Relaxed structures from a DFT study of interstitial Cl in GeSe2 (I-42d)

They can include metastable forms and reference structures, such as a clean host or a free molecule. Learned potentials proposed many of the starting structures, and made any amorphous part.

A periodic cell (ClGe16Se32, charge -3), relaxed in r2SCAN+rVV10:
49
Lattice="-11.5864 0 0 0 -11.5864 0 -5.7932 -5.7932 9.6418" pbc="T T T"
Ge -5.898 -11.718 0.234
Ge -5.775 -5.634 0.218
Cl -1.958 -3.955 0.545
Se -10.215 -4.233 0.943
Se -9.941 -10.009 1.1
Se -7.159 -7.383 1.093
Se -1.298 -7.209 1.099
Se -4.37 -10.188 1.268
Se -1.343 -0.96 1.338
Se -7.391 -1.409 1.458
Se -4.736 -4.263 1.737
Ge -11.91 -3.026 2.097
Ge -11.473 -8.68 2.337
Ge -5.694 -8.629 2.466
Ge -6.16 -2.853 3.163
Se -13.046 -10.121 3.446
Se -10.301 -13.325 3.492
Se -3.881 -12.846 3.508
Se -10.049 -7.152 3.509
Se -7.822 -4.835 3.505
Se -4.228 -7.169 3.632
Se -7.141 -10.016 3.73
Se -12.911 -4.35 3.819
Ge -9.036 -3.3 4.705
Ge -14.3 -14.31 4.834
Ge -14.267 -8.604 4.766
Ge -8.704 -8.602 4.839
Se -7.445 -13.355 5.63
Se -10.148 -10.186 5.856
Se -4.064 -10.048 6.003
Se -12.872 -7.121 5.985
Se -4.198 -4.227 6.007
Se -12.779 -13.028 6.185
Se -7.349 -7.278 6.249
Se -10.348 -4.394 6.369
Ge -8.692 -11.755 6.953
Ge -14.41 -5.755 7.183
Ge -14.266 -11.553 7.254
Se -6.675 -10.623 7.403
Ge -8.773 -5.786 7.432
Se -15.93 -7.211 8.274
Se -7.18 -15.88 8.403
Se -15.646 -13.022 8.48
Se -12.968 -10.047 8.538
Se -13.014 -16.015 8.551
Se -9.979 -12.804 8.611
Se -10.092 -7.275 8.732
Ge -5.746 -11.569 9.394
Ge -17.206 -17.263 9.577

A periodic cell (ClGe16Se32, charge -2, atomic moments summing to 0.6 μB), relaxed in r2SCAN+rVV10 with forces of up to 0.13 eV/Å left:
49
Lattice="-11.5864 0 0 0 -11.5864 0 -5.7932 -5.7932 9.6418" pbc="T T T"
Ge -5.849 -11.661 0.187
Ge -5.778 -5.681 0.158
Cl -1.899 -4.017 0.469
Se -10.17 -4.248 1.01
Se -9.95 -10.04 1.123
Se -7.174 -7.353 1.145
Se -1.302 -7.211 1.068
Se -4.347 -10.171 1.293
Se -7.38 -1.363 1.386
Se -1.403 -1.009 1.385
Se -4.662 -4.25 1.616
Ge -11.881 -3.03 2.127
Ge -11.436 -8.622 2.293
Ge -5.709 -8.638 2.486
Ge -6.128 -2.847 2.919
Se -10.302 -13.286 3.483
Se -12.961 -10.009 3.491
Se -7.666 -4.678 3.544
Se -4.082 -12.948 3.631
Se -10.059 -7.171 3.58
Se -4.25 -7.154 3.638
Se -7.177 -10.06 3.703
Se -12.974 -4.387 3.765
Ge -9.039 -3.219 4.728
Ge -14.27 -8.546 4.79
Ge -14.349 -14.406 4.861
Ge -8.701 -8.642 4.859
Se -7.495 -13.337 5.759
Se -10.159 -10.174 5.928
Se -4.047 -10.091 5.943
Se -12.819 -13.043 6.084
Se -12.895 -7.114 6.071
Se -4.256 -4.266 6.054
Se -7.32 -7.263 6.199
Se -10.352 -4.473 6.259
Ge -8.687 -11.699 7.019
Ge -14.268 -11.585 7.236
Ge -14.441 -5.746 7.247
Se -6.592 -10.651 7.35
Ge -8.76 -5.796 7.393
Se -7.199 -15.88 8.402
Se -15.947 -7.196 8.374
Se -13.007 -15.975 8.547
Se -15.632 -13.031 8.496
Se -12.955 -10.068 8.497
Se -9.973 -12.869 8.621
Se -10.091 -7.27 8.696
Ge -5.716 -11.539 9.405
Ge -17.28 -17.264 9.634

A periodic cell (ClGe16Se32, charge -2, atomic moments summing to 0.7 μB), relaxed in r2SCAN+rVV10 with forces of up to 0.10 eV/Å left:
49
Lattice="-11.5864 0 0 0 -11.5864 0 -5.7932 -5.7932 9.6418" pbc="T T T"
Ge -11.64 -5.719 0.091
Ge -5.717 -5.666 0.065
Se -10.331 -10.243 1.011
Se -7.086 -1.199 0.966
Se -1.52 -7.247 1.182
Se -4.288 -4.184 1.231
Se -4.218 -10.04 1.286
Se -10.236 -4.315 1.38
Se -1.592 -1.458 1.369
Se -7.07 -6.797 1.612
Ge -11.707 -8.822 2.306
Ge -5.767 -8.647 2.402
Ge -5.819 -2.72 2.36
Ge -11.646 -2.796 2.562
Se -10.165 -7.384 3.367
Se -7.249 -10.169 3.482
Se -7.369 -4.064 3.526
Se -13.043 -10.231 3.628
Se -4.362 -12.974 3.688
Se -10.213 -12.903 3.698
Se -4.301 -7.312 3.719
Se -13.077 -4.272 3.755
Ge -8.713 -8.75 4.66
Ge -14.423 -8.735 4.902
Ge -3.066 -14.524 4.969
Ge -8.739 -14.322 5.034
Se -7.216 -7.278 5.741
Se -10.297 -5.007 5.74
Se -7.15 -12.738 6.018
Se -10.109 -10.057 6.041
Se -13.147 -13.033 6.096
Se -4.329 -10.203 6.056
Se -4.425 -4.428 6.095
Se -13.137 -7.315 6.162
Ge -8.669 -6.039 7.121
Ge -8.629 -11.451 7.282
Ge -14.5 -11.561 7.364
Se -11.78 -15.819 7.56
Ge -14.529 -5.824 7.66
Se -7.417 -16.041 8.331
Se -16.383 -7.446 8.256
Se -10.13 -12.925 8.418
Se -13.015 -10.075 8.489
Se -7.239 -10.007 8.54
Se -15.92 -12.962 8.631
Se -9.89 -7.416 8.575
Ge -11.239 -17.251 9.439
Cl -13.263 -15.166 9.466
Ge -6 -5.97 9.564

A periodic cell (ClGe16Se32, charge -2, atomic moments summing to 0.7 μB), relaxed in r2SCAN+rVV10 with forces of up to 0.11 eV/Å left:
49
Lattice="-11.5864 0 0 0 -11.5864 0 -5.7932 -5.7932 9.6418" pbc="T T T"
Ge -5.806 -5.773 0.133
Ge -5.906 -0.053 0.062
Se -1.51 -8.514 0.326
Ge -11.547 -5.736 0.433
Se -9.928 -3.883 1.063
Se -1.308 -1.24 1.136
Se -4.42 -10.146 1.185
Se -7.279 -7.268 1.263
Se -7.338 -1.452 1.323
Se -9.947 -10.332 1.435
Se -4.401 -4.361 1.409
Ge -11.72 -8.939 2.291
Ge -11.392 -2.664 2.37
Ge -5.88 -8.763 2.476
Cl -1.959 -7.04 2.468
Ge -5.842 -2.846 2.527
Se -10.298 -7.365 3.464
Se -12.921 -4.112 3.459
Se -4.343 -12.938 3.623
Se -13.096 -10.256 3.742
Se -7.327 -10.2 3.673
Se -10.096 -12.867 3.812
Se -7.247 -4.254 3.808
Se -4.729 -7.374 3.965
Ge -14.355 -14.334 4.743
Ge -8.779 -8.654 4.798
Ge -2.918 -8.699 4.821
Ge -8.763 -14.419 4.986
Se -4.173 -4.347 5.782
Se -12.989 -7.269 5.986
Se -7.449 -7.114 5.998
Se -12.948 -13.011 6.073
Se -4.266 -10.153 6.146
Se -10.138 -10.099 6.109
Se -10.229 -4.282 6.12
Se -7.293 -12.989 6.19
Ge -14.397 -5.765 7.116
Ge -14.427 -11.605 7.337
Ge -8.625 -11.41 7.404
Ge -8.815 -5.745 7.469
Se -6.53 -15.725 8.206
Se -15.886 -7.234 8.213
Se -10.407 -7.326 8.437
Se -13.097 -15.936 8.482
Se -10.12 -12.919 8.52
Se -12.948 -10.12 8.489
Se -7.141 -10.037 8.524
Se -15.828 -12.912 8.594
Ge -17.083 -17.354 9.612

A periodic cell (ClGe16Se32, charge -3), relaxed in r2SCAN+rVV10 with forces of up to 0.11 eV/Å left:
49
Lattice="-11.5864 0 0 0 -11.5864 0 -5.7932 -5.7932 9.6418" pbc="T T T"
Ge -0.119 -0.15 0.031
Ge -11.395 -6.018 0.254
Se -4.271 -4.231 1.023
Se -7.049 -1.355 0.984
Se -10.311 -10.171 1.162
Se -4.311 -10.042 1.216
Se -1.458 -7.425 1.189
Se -7.118 -7.179 1.257
Se -10.157 -4.465 1.483
Se -1.406 -1.456 1.496
Ge -5.639 -2.735 2.261
Ge -11.788 -8.923 2.498
Ge -5.78 -8.689 2.667
Ge -11.495 -2.863 2.901
Se -7.54 -10.427 3.402
Se -9.659 -12.569 3.476
Se -4.084 -7.084 3.54
Se -7.144 -4.078 3.463
Se -4.263 -13.004 3.643
Se -10.351 -7.484 3.644
Se -13.297 -4.555 3.574
Se -13.213 -10.255 3.814
Ge -8.69 -8.827 4.694
Ge -8.506 -14.155 4.756
Ge -2.963 -3.05 4.818
Ge -14.529 -8.597 4.921
Se -7.466 -6.784 4.929
Se -9.91 -4.077 5.893
Se -13.103 -13.116 5.979
Se -4.409 -10.108 6.098
Se -7.018 -12.98 6.2
Se -13.061 -7.255 6.217
Se -4.429 -4.351 6.153
Se -9.933 -10.016 6.328
Ge -8.476 -5.88 6.975
Ge -14.505 -11.614 7.223
Ge -8.522 -11.615 7.382
Ge -14.504 -5.738 7.355
Cl -7.405 -7.778 7.827
Se -10.396 -6.919 8.03
Se -7.203 -16.014 8.366
Se -10.133 -13.04 8.409
Se -13.012 -10.162 8.358
Se -13.203 -15.728 8.542
Se -15.762 -13.144 8.506
Se -15.816 -7.253 8.594
Se -7.076 -10.392 8.79
Ge -11.524 -17.095 9.515
Ge -11.55 -11.568 9.62

A periodic cell (ClGe16Se32, charge -1), relaxed in r2SCAN+rVV10 with forces of up to 0.11 eV/Å left:
49
Lattice="-11.5864 0 0 0 -11.5864 0 -5.7932 -5.7932 9.6418" pbc="T T T"
Ge -11.491 -11.499 0.004
Ge -5.872 -5.755 0.042
Ge -5.799 -11.66 0.196
Cl -1.825 -3.968 0.488
Se -9.966 -9.992 1.043
Se -1.296 -7.159 1.051
Se -10.124 -4.262 1.084
Se -7.224 -7.362 1.151
Se -4.338 -10.175 1.339
Se -4.613 -4.301 1.381
Se -7.369 -1.366 1.429
Se -1.347 -0.996 1.495
Ge -11.445 -8.595 2.248
Ge -11.818 -3.023 2.185
Ge -5.725 -8.627 2.487
Ge -6.038 -2.926 2.632
Se -10.217 -13.288 3.524
Se -12.938 -9.986 3.462
Se -10.111 -7.175 3.594
Se -4.26 -7.133 3.603
Se -4.399 -13.122 3.714
Se -7.19 -10.039 3.721
Se -7.327 -4.527 3.768
Se -12.978 -4.405 3.774
Ge -14.279 -8.533 4.745
Ge -8.945 -3.146 4.834
Ge -8.722 -8.624 4.853
Ge -14.435 -2.924 4.865
Se -4.122 -10.078 5.838
Se -7.481 -13.284 5.948
Se -12.936 -12.986 5.901
Se -10.165 -10.14 5.961
Se -12.911 -7.135 6.072
Se -4.277 -4.321 6.145
Se -7.331 -7.229 6.16
Se -10.317 -4.518 6.195
Ge -14.361 -11.571 7.147
Ge -8.694 -11.611 7.106
Ge -14.438 -5.809 7.298
Se -6.561 -10.57 7.376
Ge -8.76 -5.807 7.416
Se -7.207 -15.899 8.436
Se -12.984 -10.091 8.383
Se -15.946 -7.254 8.431
Se -15.639 -13.023 8.473
Se -12.998 -16.009 8.575
Se -10.026 -12.899 8.59
Se -10.065 -7.303 8.724
Ge -5.689 -11.494 9.419

A periodic cell (ClGe16Se32, charge -1), relaxed in r2SCAN+rVV10 with forces of up to 0.17 eV/Å left:
49
Lattice="-11.5864 0 0 0 -11.5864 0 -5.7932 -5.7932 9.6418" pbc="T T T"
Ge -11.459 -11.577 0.142
Ge -11.403 -5.782 0.289
Se -4.489 -9.955 0.992
Se -4.542 -4.428 0.951
Se -7.308 -1.391 0.986
Se -1.33 -1.433 1.315
Se -9.988 -10.152 1.351
Se -7.463 -7.122 1.393
Se -10.025 -4.299 1.524
Se -1.167 -7.169 1.7
Ge -5.853 -2.871 2.151
Ge -5.905 -8.597 2.338
Ge -11.579 -2.895 2.622
Ge -11.369 -8.761 2.696
Se -4.382 -13.008 3.209
Se -4.289 -7.276 3.475
Se -7.197 -4.248 3.546
Se -7.189 -10.091 3.636
Se -12.934 -10.208 3.741
Se -13.154 -4.3 3.674
Se -10.152 -12.977 3.796
Se -10.045 -7.342 4.017
Ge -3.187 -2.843 4.682
Ge -8.518 -14.354 4.838
Ge -2.933 -8.748 4.754
Ge -8.525 -8.767 5.12
Se -6.87 -12.916 5.732
Se -4.451 -10.213 5.83
Se -4.561 -4.426 5.878
Se -13.304 -13.136 6.019
Se -13.168 -7.247 5.986
Se -7.056 -7.174 6.139
Se -9.873 -4.191 6.161
Se -9.872 -10.376 6.378
Ge -14.598 -5.72 7.12
Ge -14.654 -11.571 7.212
Ge -8.045 -11.569 7.283
Ge -8.515 -5.739 7.336
Se -11.268 -12.781 7.789
Se -13.069 -15.86 8.214
Se -10.095 -7.165 8.395
Se -15.981 -13.046 8.535
Se -13.511 -9.991 8.515
Se -15.886 -7.185 8.472
Se -7.113 -15.92 8.633
Se -6.836 -10.035 8.596
Cl -8.487 -13.055 8.764
Ge -12.009 -11.545 9.518
Ge -11.652 -5.709 9.467

A periodic cell (ClGe16Se32, charge -2, atomic moments summing to 0.6 μB), relaxed in r2SCAN+rVV10:
49
Lattice="-11.5864 0 0 0 -11.5864 0 -5.7932 -5.7932 9.6418" pbc="T T T"
Ge -11.492 -0.058 0.072
Ge -11.425 -5.769 0.318
Se -4.578 -4.383 0.896
Se -4.443 -9.915 1.016
Se -7.314 -1.323 1.099
Se -10.059 -10.163 1.254
Se -1.327 -1.47 1.319
Se -7.489 -7.049 1.443
Se -10.018 -4.354 1.586
Se -1.246 -7.181 1.661
Ge -5.89 -2.897 2.189
Ge -5.88 -8.522 2.318
Ge -11.466 -8.817 2.64
Ge -11.52 -2.867 2.662
Se -4.313 -13.058 3.164
Se -7.187 -10.065 3.532
Se -4.332 -7.235 3.569
Se -7.205 -4.214 3.621
Se -13.099 -4.296 3.702
Se -10.116 -12.995 3.849
Se -13.02 -10.205 3.751
Se -10.131 -7.404 3.972
Ge -3.131 -2.839 4.697
Ge -2.946 -8.707 4.862
Ge -8.544 -8.799 5.024
Ge -8.458 -14.317 5.084
Se -6.597 -12.626 5.58
Se -4.526 -10.294 5.765
Se -4.519 -4.374 5.932
Se -13.088 -7.139 5.969
Se -10.052 -4.408 6.035
Se -13.288 -13.117 6.055
Se -7.131 -7.221 6.099
Se -9.786 -10.373 6.353
Ge -14.71 -11.566 7.209
Ge -7.861 -11.503 7.184
Ge -14.561 -5.713 7.152
Ge -8.648 -5.811 7.276
Se -11.216 -12.844 7.917
Se -13.081 -15.857 8.308
Se -15.887 -7.241 8.416
Se -7.163 -16.017 8.537
Cl -8.318 -13.144 8.503
Se -13.525 -9.965 8.453
Se -10.121 -7.215 8.508
Se -15.971 -13.037 8.597
Se -6.899 -9.988 8.712
Ge -11.634 -17.284 9.541
Ge -12.051 -11.519 9.512

A periodic cell (ClGe32Se64, charge -3), relaxed in r2SCAN+rVV10 with forces of up to 0.11 eV/Å left:
97
Lattice="0 -11.5864 -9.6418 -11.5864 0 -9.6418 11.5864 0 -9.6418" pbc="T T T"
Ge -0.033 -8.697 -26.39
Se -1.63 -10.332 -25.468
Ge -2.923 -8.867 -24.127
Ge 2.812 -8.61 -24.028
Se 1.358 -10.112 -22.891
Se -1.513 -7.378 -22.941
Se -4.418 -10.101 -22.767
Ge 2.821 -11.545 -21.678
Ge -2.955 -5.944 -21.71
Ge 2.82 -5.833 -21.562
Ge -2.946 -11.477 -21.53
Se -1.331 -4.517 -20.787
Se -7.247 -10.242 -20.564
Se 4.342 -10.19 -20.491
Se -4.424 -7.272 -20.416
Se 1.465 -7.302 -20.307
Se -1.538 -10.065 -20.228
Ge 5.771 -5.776 -19.27
Ge -0.027 -5.801 -19.223
Se 7.188 -10.144 -18.217
Se -7.405 -7.495 -18.205
Se -10.035 -9.89 -18.118
Se 4.364 -7.239 -18.052
Se 1.406 -4.305 -18.079
Se -1.263 -1.091 -18.106
Se -4.457 -10.175 -17.961
Se 1.426 -10.235 -17.941
Se -1.45 -7.229 -17.949
Se -4.774 -4.488 -17.848
Cl -2.022 -3.986 -17.766
Ge 5.819 -8.729 -16.919
Ge -0.171 -2.935 -16.915
Ge -5.917 -8.7 -16.819
Ge -0.013 -8.718 -16.823
Ge 5.752 -2.916 -16.829
Ge -5.94 -2.891 -16.339
Se -3.843 -1.17 -15.885
Se -7.753 -4.697 -15.803
Se 1.522 -1.431 -15.822
Se 4.361 -10.168 -15.73
Se 7.262 -7.345 -15.672
Se -4.428 -7.25 -15.665
Se -10.091 -7.125 -15.672
Se -1.491 -10.129 -15.611
Se 1.446 -7.28 -15.628
Se 4.324 -4.334 -15.599
Se -7.31 -10.103 -15.519
Se -0.966 -3.99 -14.868
Ge 2.951 -8.721 -14.496
Ge -8.797 -3.165 -14.459
Ge 2.828 -2.828 -14.501
Ge -3.001 -8.71 -14.447
Ge 8.667 -2.981 -14.424
Ge -2.84 -2.616 -14.4
Se -7.212 -1.606 -13.493
Se -4.417 -4.155 -13.378
Se 1.55 -10.231 -13.332
Se -1.593 -7.199 -13.298
Se 1.471 -4.382 -13.288
Se 7.217 -4.443 -13.254
Se -4.36 -10.208 -13.199
Se 4.381 -7.317 -13.24
Se 4.258 -1.459 -13.18
Se -7.308 -7.287 -13.085
Se -10.239 -4.305 -12.965
Se -1.465 -1.35 -12.924
Ge -3.025 -5.659 -12.178
Ge -8.582 -0.152 -12.196
Ge 2.933 -5.805 -12.107
Ge 8.696 -0.048 -11.975
Se -1.376 -10.105 -10.973
Se 1.415 -7.238 -10.955
Se -4.384 -7.15 -10.92
Se -1.504 -4.35 -10.919
Se -10.094 -1.411 -10.893
Se -7.301 -4.352 -10.777
Se 4.293 -4.396 -10.826
Se 7.269 -1.495 -10.756
Se 1.397 -1.402 -10.81
Se -4.357 -1.417 -10.739
Ge 0.207 -11.388 -9.696
Ge -0.089 -5.852 -9.73
Ge 5.612 -5.876 -9.56
Ge 5.695 -0.126 -9.584
Ge -5.853 -0.029 -9.581
Ge -0.054 -0.006 -9.555
Se 1.346 -4.394 -8.536
Se -1.461 -7.279 -8.449
Se -4.379 -4.346 -8.402
Se -1.486 -1.498 -8.392
Se -7.29 -1.448 -8.353
Se 4.309 -1.482 -8.325
Ge -0.052 -2.988 -7.23
Se -1.51 -4.427 -6.027
Se -4.365 -1.513 -5.964
Se 1.352 -1.607 -5.944
Se -1.49 -1.505 -3.596

A periodic cell (ClGe32Se64, charge -2, atomic moments summing to 0.6 μB), relaxed in r2SCAN+rVV10 with forces of up to 0.11 eV/Å left:
97
Lattice="0 -11.5864 -9.6418 -11.5864 0 -9.6418 11.5864 0 -9.6418" pbc="T T T"
Ge -0.054 -8.726 -26.478
Se -1.564 -10.264 -25.436
Ge -2.983 -8.871 -24.139
Ge 2.818 -8.708 -24.063
Se -4.436 -10.235 -22.86
Se 1.369 -10.187 -22.915
Se -1.61 -7.393 -22.946
Ge 2.848 -5.885 -21.606
Se -1.092 -4.634 -21.216
Se 4.328 -10.173 -20.598
Se -7.248 -10.219 -20.501
Se -1.521 -10.16 -20.373
Se -4.407 -7.218 -20.366
Se 1.485 -7.272 -20.317
Ge -11.466 -11.513 -19.307
Ge 5.775 -5.82 -19.295
Ge -0.115 -5.719 -19.27
Cl -1.904 -4.306 -18.296
Se 7.166 -10.186 -18.186
Se -10.088 -9.994 -18.121
Se -7.383 -7.408 -18.121
Se -1.404 -7.39 -18.098
Se 4.33 -7.283 -18.119
Se 1.445 -4.34 -18.118
Se 1.472 -10.323 -18.03
Se -4.419 -10.176 -18.018
Se -1.349 -1.223 -18.037
Se -4.754 -4.326 -17.928
Ge 0.046 -8.794 -16.916
Ge 5.765 -8.746 -16.939
Ge -0.092 -2.966 -16.941
Ge 5.757 -2.949 -16.863
Ge -5.883 -8.721 -16.847
Se -4.026 -1.399 -15.895
Se 1.466 -1.48 -15.774
Se -1.448 -10.158 -15.656
Se 4.323 -10.181 -15.725
Se 7.203 -7.364 -15.688
Se -4.396 -7.271 -15.699
Se 1.445 -7.315 -15.696
Se -7.573 -4.534 -15.735
Se 4.316 -4.379 -15.666
Se -7.296 -10.154 -15.599
Se -10.21 -7.253 -15.612
Se -1.169 -4.259 -15.223
Ge -2.94 -8.718 -14.5
Ge 2.917 -8.728 -14.496
Ge 8.641 -2.964 -14.455
Ge 2.828 -2.909 -14.525
Ge -2.874 -2.821 -14.464
Ge -8.732 -3.027 -14.416
Se -7.199 -1.494 -13.395
Se -4.352 -10.166 -13.252
Se 1.502 -10.195 -13.29
Se -1.53 -7.237 -13.301
Se 1.427 -4.427 -13.339
Se 7.165 -4.418 -13.306
Se -4.387 -4.278 -13.317
Se -7.304 -7.296 -13.222
Se 4.333 -7.3 -13.246
Se 4.26 -1.52 -13.24
Se -10.165 -4.351 -13.1
Se -1.475 -1.464 -13.103
Ge 8.584 -5.892 -12.096
Ge -2.975 -5.76 -12.122
Ge 2.866 -5.822 -12.099
Ge -8.625 -0.082 -12.129
Ge 2.831 -0.031 -12.077
Ge -2.935 -0.007 -11.993
Ge 8.672 -0.035 -12.031
Se -1.418 -10.162 -10.901
Se 1.398 -7.261 -10.907
Se -4.365 -7.233 -10.892
Se -7.238 -4.393 -10.871
Se -1.498 -4.378 -10.884
Se 1.379 -1.484 -10.886
Se -10.108 -1.448 -10.888
Se 4.247 -4.397 -10.847
Se -4.354 -1.466 -10.771
Se 7.238 -1.49 -10.833
Ge -0.067 -5.843 -9.683
Ge 5.695 -0.074 -9.693
Ge 5.612 -5.824 -9.559
Ge -5.824 -0.052 -9.598
Ge -0.044 -0.065 -9.625
Se 1.373 -4.412 -8.462
Se 4.201 -1.385 -8.478
Se -1.485 -7.279 -8.445
Se -4.38 -4.401 -8.409
Se -7.276 -1.489 -8.406
Se -1.473 -1.526 -8.418
Ge -0.034 -2.971 -7.204
Ge 5.527 -2.808 -6.984
Se -1.495 -4.41 -6.011
Se 1.388 -1.554 -5.96
Se -4.377 -1.512 -6.022
Se -1.511 -1.472 -3.652

A periodic cell (ClGe16Se32, charge -3), relaxed in r2SCAN+rVV10 with forces of up to 0.11 eV/Å left:
49
Lattice="-11.5864 0 0 0 -11.5864 0 -5.7932 -5.7932 9.6418" pbc="T T T"
Ge -11.621 -0.104 0.063
Ge -11.478 -5.754 0.158
Se -10.27 -9.853 0.843
Se -6.92 -1.659 0.991
Se -7.198 -7.348 1.145
Se -4.249 -10.181 1.157
Se -4.265 -4.533 1.176
Se -1.429 -7.212 1.26
Se -1.408 -1.508 1.298
Se -10.189 -4.37 1.463
Cl -9.601 -12.731 2.115
Ge -5.77 -8.796 2.41
Ge -11.601 -8.732 2.415
Ge -5.682 -3.066 2.434
Ge -11.536 -2.801 2.959
Se -7.414 -10.284 3.409
Se -4.306 -7.23 3.493
Se -13.385 -4.508 3.492
Se -4.352 -13.116 3.641
Se -10.152 -7.299 3.639
Se -13.026 -10.162 3.678
Se -7.108 -4.353 3.694
Se -10.04 -11.487 4.169
Ge -8.883 -14.292 4.617
Ge -8.596 -8.712 4.733
Ge -2.929 -8.669 4.752
Ge -2.955 -3.034 4.832
Se -4.331 -10.165 5.948
Se -7.087 -7.311 5.874
Se -13.062 -13.119 5.973
Se -13.077 -7.284 6.031
Se -10.052 -4.537 5.954
Se -7.198 -13.157 6.179
Se -9.954 -10.04 6.236
Se -4.381 -4.337 6.218
Ge -8.603 -5.905 7.1
Ge -14.473 -11.613 7.176
Ge -14.487 -5.846 7.271
Ge -8.482 -11.668 7.36
Se -9.971 -7.397 8.348
Se -7.217 -16.082 8.372
Se -15.875 -12.996 8.447
Se -10.145 -13.037 8.374
Se -13.025 -10.165 8.369
Se -15.939 -7.3 8.422
Se -12.95 -16.066 8.464
Se -7.177 -10.137 8.605
Ge -11.351 -5.899 9.541
Ge -11.601 -11.63 9.609

A periodic cell (ClGe32Se64, charge -3), relaxed in r2SCAN+rVV10:
97
Lattice="0 -11.5864 -9.6418 -11.5864 0 -9.6418 11.5864 0 -9.6418" pbc="T T T"
Se -1.543 -10.14 -25.242
Se -4.362 -10.045 -22.864
Se 1.551 -10.07 -22.761
Se -1.47 -7.27 -22.702
Ge -8.626 -11.53 -21.587
Ge -2.897 -11.459 -21.633
Ge -2.967 -5.783 -21.61
Cl 3.993 -7.725 -20.982
Se 1.137 -6.975 -20.644
Se 4.598 -10.39 -20.522
Se -1.372 -10.107 -20.452
Se -1.694 -4.199 -20.387
Se -7.252 -10.081 -20.306
Se -4.363 -7.214 -20.33
Ge 5.713 -5.81 -19.325
Ge -0.147 -5.599 -19.296
Ge -5.772 -11.559 -19.2
Ge -5.789 -5.74 -19.153
Se 1.464 -10.02 -18.217
Se -10.226 -10.155 -18.052
Se 7.294 -10.109 -18.1
Se 1.4 -4.28 -18.076
Se -4.321 -10.151 -17.968
Se -1.433 -7.13 -17.988
Se -4.328 -4.302 -17.958
Se -1.429 -1.426 -18.037
Se -7.223 -7.182 -17.941
Se 4.42 -7.139 -17.828
Ge 11.426 -8.735 -16.907
Ge 0.072 -8.622 -16.911
Ge 5.776 -2.954 -16.91
Ge -5.776 -8.689 -16.806
Ge -5.701 -2.779 -16.753
Ge 0.025 -2.836 -16.811
Ge 5.842 -8.714 -16.725
Se 4.221 -10.269 -15.75
Se 7.424 -7.134 -15.766
Se 4.271 -4.385 -15.75
Se -7.263 -10.148 -15.679
Se -1.341 -10.095 -15.688
Se -10.296 -7.331 -15.732
Se -4.297 -7.275 -15.601
Se 1.509 -7.258 -15.616
Se -1.405 -4.264 -15.575
Se -7.194 -4.12 -15.562
Se 1.472 -1.426 -15.582
Se -4.201 -1.33 -15.628
Ge -8.723 -8.66 -14.531
Ge 8.622 -3.179 -14.539
Ge 2.936 -2.925 -14.456
Ge 2.945 -8.76 -14.448
Ge -2.803 -8.704 -14.443
Ge 8.69 -8.586 -14.417
Ge -2.847 -2.811 -14.374
Se -7.552 -6.638 -14.183
Se -4.24 -10.2 -13.293
Se 4.404 -7.261 -13.29
Se -10.128 -4.069 -13.268
Se 4.361 -1.471 -13.265
Se -1.415 -7.212 -13.221
Se 1.526 -4.366 -13.211
Se -4.281 -4.303 -13.225
Se 1.504 -10.046 -13.083
Se 7.128 -4.365 -13.119
Se -1.442 -1.363 -13.142
Se -7.136 -1.384 -13.039
Ge -8.655 -5.785 -12.163
Ge 2.964 -5.843 -12.021
Ge -2.838 -5.745 -11.99
Ge 2.939 -0.065 -11.992
Se -1.422 -10.265 -10.971
Se -4.34 -7.191 -10.898
Se -7.277 -4.322 -10.889
Se 7.453 -1.594 -10.893
Se 1.463 -7.208 -10.821
Se 4.341 -4.361 -10.776
Se -1.385 -4.317 -10.79
Se 1.476 -1.457 -10.764
Se -10.098 -1.445 -10.834
Se -4.3 -1.357 -10.793
Ge -11.571 -0.035 -9.664
Ge 6.05 -0.15 -9.646
Ge 0.083 -5.726 -9.527
Ge -0.017 -0.041 -9.541
Se -1.471 -7.315 -8.64
Se -4.395 -4.321 -8.566
Se -7.233 -1.446 -8.423
Se 4.504 -1.433 -8.45
Se 1.409 -4.316 -8.253
Se -1.353 -1.464 -8.296
Ge 0.021 -2.878 -6.698
Se -1.866 -4.718 -6.202
Se 1.913 -1.06 -6.181
Se -4.402 -1.592 -5.972
Ge 2.915 -2.594 -4.769
Se -1.414 -1.607 -3.888
Ge -2.782 -0.172 -2.577

A periodic cell (ClGe16Se32, charge -3), relaxed in r2SCAN+rVV10 with forces of up to 0.10 eV/Å left:
49
Lattice="-11.5864 0 0 0 -11.5864 0 -5.7932 -5.7932 9.6418" pbc="T T T"
Ge -0.052 -11.609 0.041
Ge -11.55 -5.757 0.088
Se -4.204 -10.316 1.136
Se -7.01 -7.293 1.062
Se -4.239 -4.386 1.121
Se -7.122 -1.498 1.126
Se -10.183 -10.098 1.169
Se -10.282 -4.115 1.279
Se -1.615 -1.247 1.32
Se -1.393 -7.065 1.474
Ge -5.683 -8.776 2.239
Ge -5.636 -2.983 2.287
Ge -11.574 -8.678 2.455
Ge -11.826 -2.783 2.536
Se -7.219 -4.348 3.445
Se -7.088 -10.226 3.529
Se -13.155 -10.077 3.492
Se -4.346 -7.33 3.549
Se -10.173 -12.985 3.645
Se -4.322 -13.043 3.61
Se -10.047 -7.391 3.728
Se -13.15 -4.214 3.875
Ge -8.625 -2.88 4.675
Ge -8.467 -8.829 4.807
Ge -14.485 -8.653 4.893
Ge -14.596 -14.385 5.051
Se -7.033 -13.148 5.813
Se -13.2 -6.849 5.801
Se -10.038 -4.391 5.868
Se -9.811 -10.32 6.029
Se -7.109 -7.242 5.975
Se -4.403 -10.056 6.059
Se -13.13 -12.912 6.182
Se -4.534 -4.197 6.232
Cl -12.656 -9.761 6.79
Ge -8.644 -5.836 7.119
Ge -8.403 -11.828 7.238
Ge -14.597 -5.682 7.271
Ge -14.474 -11.304 7.419
Se -10.176 -7.271 8.218
Se -16.169 -12.968 8.321
Se -7.244 -15.984 8.4
Se -13.032 -15.919 8.455
Se -9.56 -13.34 8.52
Se -7.192 -10.178 8.456
Se -15.866 -7.222 8.556
Ge -11.448 -11.619 9.161
Se -13.878 -10.562 9.546
Ge -11.528 -5.83 9.543
